Task: estimate the r²SCAN+D3(BJ) result for ReMoSe₄ [Cm, No. 8].
Answer: average of the 3 shortest interatomic distances from the Se site 2.528 Å

Q: What does PBEsol give for rutile NiF2 [P42/mnm]?
A: The shear modulus (VRH average) is 42.21 GPa, the aggregate Young's modulus Y (VRH) is 113.9 GPa, the highest spin magnetic moment among all atomic sites is 1.562 μ_B, the Poisson's ratio (Voigt–Reuss–Hill average) is 0.349 and the longitudinal wave speed cL in a polycrystal is 6.079 km/s.
When it is measured, the shear modulus is 45.9 GPa, the ordered moment is 1.99 μB (for Ni, at a low temperature), the Poisson's ratio is 0.331 (rutile, 300 K, Hill average from single-crystal elastic constants, ultrasonic pulse) and the longitudinal speed of sound is 6.147 km/s (rutile, 300 K, isotropic Hill average from single-crystal elastic constants, ultrasonic pulse).

Q: What does r²SCAN give for TiSi₃O₈ [Fmm2, No. 42]?
A: The volume per atom is 19.2 Å3/atom.

Task: estimate the WC result for a 2D sheet of Hf₂TeSeS₂ (both in-plane lattice constants changed by +1.5%).
Answer: conduction band minimum below the vacuum level 4.91 eV

Task: estimate the LDA result for normal spinel magnesium orthotitanate (under 5 GPa pressure).
Answer: calculated band gap Eg 4.56 eV

Task: estimate the PBE result for Zn₃CdO₄ [Cm, No. 8] (under 4 GPa pressure).
Answer: electron band mass 0.08 m_e

Q: What does PBE+D3(BJ) give for 1T-platinum diselenide?
A: The cell length a is 3.772 Å, the c is 4.818 Å, the crystallographic density Dx is 9.877 g/cm³, the average nearest-neighbor distance ⟨dNN⟩ is 2.526 Å, the d_min(Pt–first shell) is 2.526 Å and the largest Pt–ligand distance in the first coordination shell is 2.526 Å.
Experimentally, PtSe2 (P-3m1) has a = 3.73, c = 5.07 Å (CdI2 type, X-ray diffraction) and a density of 9.53 g/cm³.

Task: estimate the PBEsol result for MnSe (manganese(II) selenide) [R3̄m, No. 166] (using the MnS cell parameters).
Answer: density of states within about 0.4 eV of the Fermi energy 0.389 states/eV per atom and highest spin magnetic moment among all atomic sites 3.791 μ_B

Q: What does revTPSS give for TaNb3AsP3 [Pmm2] (remark: doubtful)?
A: The density of states within about 0.2 eV of the Fermi energy is 0.112 states/eV per atom.

Task: estimate the PBEsol result for rutile hafnia (uniaxial strain ∥ [100]: -1%).
Answer: volume per atom 12.3 Å3/atom
In the lab, unstrained HfO2 (P21/c) shows a volume of 11.53 Å³/atom (diffraction).

Q: What does RPBE give for alpha-LiFeO2-type lithium indium oxide (biaxially strained by +1.2% in the (001) plane)?
A: The strain energy is 1.656 meV per atom and the average in-plane stress (tensile positive) is 1.868 GPa.

Q: What does PBEsol give for VTiO₄ [I4̄m2, No. 119] (biaxially strained by -2.4% in the (110) plane)?
A: The net magnetization is 0.15 μB per atom.